Benchmark for Gd5Si4 (Pnma)

Density. Calculations give 6.91 g/cm³ with DFT-r2SCAN. Measurements give 7.062 g/cm³ (X-ray).

Net moment. Calculations give 4.222 μB/atom with DFT-r2SCAN. Measurements give 4.02 μB (saturation moment per atom, maximum observed, may be below full saturation).

Volume. Calculations give 24.01 Å³/atom with DFT-r2SCAN. In the lab it is 23.65 Å³/atom (diffraction), 23.73 Å³/atom (298 K, diffraction) and 23.71 Å³/atom (293 K, diffraction).